Simulation summary

Formula  Symmetry  System  Functional  Remark  Result  lab value
SnNiCo2  P4/mmm  -  RPA@PBEsol  doubtful: it includes the strain energy of another functional's geometry  E_f 0.0 eV atom⁻¹  -
CTe2  Pbcn  at a pressure of 1.5 GPa  evGW0@r²SCAN  -  calculated direct band gap 1.423 eV  -
Sn4LiKCl10  I422  -  HSE06@PBE  -  calculated bandgap 3.7 eV  -
Pt5Au  C2/m  at a pressure of 16 GPa  TM  -  density of states N(E) averaged over approximately EF ± 0.2 eV 1.358 states/eV per atom  -
BiFe2NaO6  R3  ferromagnetic  HSE  -  calculated bandgap 0.4 eV  -
RhMoTi2  Fm-3m  -  AM05  doubtful: it includes the strain energy of another functional's geometry  E_f -0.5 eV atom⁻¹  -
ZnMoO3  R3c  -  GGA-PBEsol  without LO-TO splitting  highest-frequency Γ mode without LO–TO splitting 642 cm⁻¹  -
VW3S6Se2  P3m1  -  r²SCAN+D3(BJ)  -  cell parameter a 3.200 angstrom; unit-cell edge length c 24.97 angstrom; crystal density 7.146 g/cm³; average distance from each atom to its closest neighbor 2.412 angstrom; d_min(S–first shell) 2.337 angstrom; longest S–X distance (X = first-shell neighbor) 2.412 angstrom  -
BiAuCa  P63/mmc  -  SevenNet-0 (machine-learned potential)  -  frequency of the lowest Γ-point optical mode (negative values denote imaginary frequencies) -38.67 cm⁻¹  -
Sn4NiMn  P4/mmm  -  BEEF-vdW  not the ground state  mean atomic volume 22 Å³ per atom  -
Al6MnSi2  P-62m  -  MACE-MPA-0 (machine-learned potential)  -  bulk modulus B 86 GPa  -
L12 TiCo3  Pm-3m  +3% biaxial strain in the (110) plane, other dimensions held  DFT-LDA  -  net spin moment 0.1 Bohr magnetons per atom  -
tistarite (Ti2O3)  -  uniaxial strain ∥ [1-100]: -1.5%  r²SCAN  -  mean atomic volume 10 Å³ per atom  unstrained Ti2O3 (R-3c): volume 10.44 Å³/atom (diffraction)
W4TaS9Te  R3m  -  BEEF-vdW  doubtful: it includes the strain energy of another functional's geometry  E_f -0.8 eV atom⁻¹  -
Ti6CuCo5  Cmmm  -  GGA-PBEsol  -  net spin moment 0.2 Bohr magnetons per atom  -
WTaSSe3  P-3m1  at a pressure of 6 GPa  r²SCAN+D3(BJ)  -  ΔV/V -8.794 %  -